Simulation summary

Crystal  Space group  Functional  Mean atomic volume of the structure optimised with a machine-learned potential and not with DFT [Å³/atom]  E_f (MLIP energy and geometry, not DFT-relaxed) [eV atom⁻¹]  Machine-learned force field energy above the hull of competing phases (MLFF-optimised geometry, not optimised by DFT) [meV/atom]  experiment
ZnSc3H6  P4/mmm, #123  a learned potential, on a structure that the potential relaxed and DFT didn't  9.27  -0.433  209  -
TmGeO  R-3m, #166  a learned potential, on a structure that the potential relaxed and DFT didn't  16.92  -2.329  70  -
IrRu2LaB2  Cmmm, #65  a learned potential, on a structure that the potential relaxed and DFT didn't  13.47  -0.516  20  -
Pt3Bi2O7  P1, #1  a learned potential, on a structure that the potential relaxed and DFT didn't  13.00  -0.769  77  -
Ho4As3  C2/m  a learned potential, on a structure that the potential relaxed and DFT didn't  25.83  -1.386  89  -
InNb2Hf2  I4/mmm, #139  a learned potential, on a structure that the potential relaxed and DFT didn't  20.07  -0.144  -3  -
Bi2BaO  P-3m1, #164  a learned potential, on a structure that the potential relaxed and DFT didn't  30.76  -1.311  126  -
Tl2ReTcS4  R3  a learned potential, on a structure that the potential relaxed and DFT didn't  24.48  -0.425  104  -
GeSe  P63mc  a learned potential, on a structure that the potential relaxed and DFT didn't  29.70  -0.132  120  GeSe (Pnma): volume 22.91 Å³/atom (diffraction), formation enthalpy -50.3 kJ/mol (298.15 K)
In2Se2Cl  R3m, #160  a learned potential, on a structure that the potential relaxed and DFT didn't  25.22  -0.712  139  -
Sn2GaIr2  P-3m1, #164  a learned potential, on a structure that the potential relaxed and DFT didn't  17.97  -0.304  85  -
Re3B  R-3c, #167  a learned potential, on a structure that the potential relaxed and DFT didn't  12.78  0.082  269  Re3B (Cmcm): volume 12.21 Å³/atom (diffraction)
Co3Hf  R-3m, #166  a learned potential, on a structure that the potential relaxed and DFT didn't  12.90  -0.191  88  -
Al3Be5B4  P-43m, #215  a learned potential, on a structure that the potential relaxed and DFT didn't  9.62  -0.054  38  -
Mg2Sr4B3C9O15N9  R3, #146  a learned potential, on a structure that the potential relaxed and DFT didn't  10.38  -1.733  76  -
Re3MoB4  Imm2, #44  a learned potential, on a structure that the potential relaxed and DFT didn't  10.03  -0.153  208  -
RuReSi2  Fm-3m, #225  a learned potential, on a structure that the potential relaxed and DFT didn't  12.68  -0.343  141  -
PbP  Fm-3m  a learned potential, on a structure that the potential relaxed and DFT didn't  23.18  0.231  232  -
TaSi2  Cmcm, #63  a learned potential, on a structure that the potential relaxed and DFT didn't  14.82  -0.268  210  TaSi2 (P6222): formation enthalpy -0.4122 eV/atom (298 K); TaSi2 (P6422): volume 14.47 Å³/atom (diffraction)
Ga2LiGe2  I-42d, #122  a learned potential, on a structure that the potential relaxed and DFT didn't  19.80  -0.117  67  -
RuZrTe  Pnma, #62  a learned potential, on a structure that the potential relaxed and DFT didn't  20.37  -0.683  97  -
Al7Zr17  P-6m2, #187  a learned potential, on a structure that the potential relaxed and DFT didn't  20.62  -0.293  46  -
GeNb6N4  Cmcm, #63  a learned potential, on a structure that the potential relaxed and DFT didn't  12.17  -0.958  126  -
AlBaSi5  Pnma, #62  a learned potential, on a structure that the potential relaxed and DFT didn't  20.63  -0.175  48  -
MgTe3  Im-3m, #229  a learned potential, on a structure that the potential relaxed and DFT didn't  28.89  -0.404  162  -
YZrIn  I4/mmm  a learned potential, on a structure that the potential relaxed and DFT didn't  25.90  -0.385  58  -
Ca2CoB10  Pbam  a learned potential, on a structure that the potential relaxed and DFT didn't  9.97  -0.375  40  -
Pd2Li2H3  Cmmm, #65  a learned potential, on a structure that the potential relaxed and DFT didn't  8.46  -0.350  20  -
BaSrSb2  Ibam  a learned potential, on a structure that the potential relaxed and DFT didn't  33.73  -1.039  110  -
Sn2BaF3  P4/nmm, #129  a learned potential, on a structure that the potential relaxed and DFT didn't  21.37  -2.505  206  -
Tl2S  P-3m1, #164  a learned potential, on a structure that the potential relaxed and DFT didn't  29.04  -0.297  22  volume 28.71 Å³/atom (diffraction); Tl2S (R-3): formation enthalpy -97.1 kJ/mol, or -0.335 eV/atom (298 K)
ordered Hf3Te1.5S0.5  P4mm, #99  a learned potential, on a structure that the potential relaxed and DFT didn't  22.81  -0.863  50  -